First-principles data

Compound, Space group, System, experimental value, Method, Remark, Average volume per atom [Å^3/atom]
K2PbSiTe4, C2/m, -, -, DFT-PBE, -, 34.3
AlB5N6, "Amm2, orthorhombic", -, -, GFN1-xTB (tight binding), doubtful: it relaxed to a cell whose proportions differ from the given one's by over 8%, 10.9
InGaAlAs3, "P3m1, trigonal", -, -, PET-MAD-S 1.6+D3(BJ) (machine-learned potential), -, 24.3
Zn4SSe2Te, "Pmm2, orthorhombic", -2% [100] uniaxial strain, -, vdW-DF-cx, -, 23.0
Ge4C, "I-4m2, tetragonal", -, -, PET-MAD-S 1.6 (machine-learned potential), -, 17.9
klockmannite CuSe, P63/mmc, at 6 GPa, CuSe (P63/mmc) at ambient pressure: volume 19.31 Å³/atom (diffraction), DFT-PBEsol, -, 18.2
rock-salt CaO, Fm-3m, at 12 GPa, "CaO (Fm-3m) at ambient pressure: volume 13.95 Å³/atom (298 K, diffraction)", DFT-r2SCAN, -, 12.8
ζ-Fe2N-type ditungsten carbide, -, -, -, DFT-PBE, -, 12.6
PdNi3Si4, "Pm, monoclinic", -0.75% biaxial strain parallel to (001), -, GFN1-xTB (tight binding), doubtful: it relaxed to a cell whose proportions differ from the given one's by over 8%, 14.3
MgMn6Ga3As3, "P-6m2, hexagonal", +1.6% biaxial strain parallel to (0001), -, DFT-PBE, -, 14.9
Bi6TeSe5, "P3m1, trigonal", -1% biaxial strain parallel to (0001), -, GFN1-xTB (tight binding), -, 27.2
V2W2CN3, Pmm2, +1% biaxial strain in the (001) plane, -, optB88-vdW, -, 9.8
Ca3Ni7C2, P63/mmc, -, -, DFT-PBE, -, 13.3
Hg6ZnSeTe6, "R3m, rhombohedral", -1% [0001] uniaxial strain, -, DFT-PBEsol, -, 32.7
In4PAs2Sb, "P3m1, trigonal", "P3m1-type order, 20% pairs of dissimilar atoms", -, GFN1-xTB (tight binding), -, 29.1
Ni9Al3C, "P4/mmm, tetragonal", -, -, DFT-PBE, -, 11.1
ordered CdSe0.5S0.5, "P-4m2, tetragonal", +0.75% biaxial strain parallel to (001), -, DFT-PBE, -, 27.8
ordered Hf0.5Zr0.5N, "P4/mmm, tetragonal", "P4/mmm-type order, 22% pairs of dissimilar atoms", -, PET-OMat-S (machine-learned potential), -, 11.9
Pb2Zn2SeTe3, "Pmmm, orthorhombic", -, -, MACE-MPA-0 (machine-learned potential), -, 29.0
ThPt2Ge2, "I4/mmm, tetragonal", -, -, PET-OMat-S (machine-learned potential), -, 19.4
perovskite barium stannate, -, -, volume 13.87 Å³/atom (diffraction), CHGNet 0.3.0 (machine-learned potential), -, 14.7
Se, P3121, at 1.5 GPa, Se (P3121) at ambient pressure: volume 26.10 Å³/atom (diffraction), PBE+D3, -, 24.0
Na2SO, P31m, -1% biaxial strain in the (0001) plane, -, MACE-MPA-0 (machine-learned potential), -, 17.7
SrGeTeSe6, "P312, trigonal", -, -, DFT-r2SCAN, -, 29.1
ordered W0.5Mo0.5N, "Pmm2, orthorhombic", -1.5% [001] uniaxial strain, -, MACE-MPA-0 (machine-learned potential), -, 9.8
Mg2TiGeO6, R3, -1.6% uniaxial strain along [0001], -, DFT-PBEsol, -, 9.9
TaNbVN3, "P-6, hexagonal", +2% biaxial strain parallel to (11-20), -, DFT-PBEsol, -, 10.8
ZrSi7C8, "Pm, monoclinic", -, -, GFN1-xTB (tight binding), -, 11.9
CdZnSi4O10, "Amm2, orthorhombic", -, -, DFT-PBEsol, -, 10.1
HfGeO4, P-4m2, -, HfGeO4 (I41/a): volume 10.34 Å³/atom (diffraction), MACE-MPA-0 (machine-learned potential), -, 10.8
La2MoFeSi2, "P-4m2, tetragonal", -, -, SevenNet-0 (machine-learned potential), -, 21.6
Ru2Pt, C2/c, -, -, DFT-PBE, -, 14.3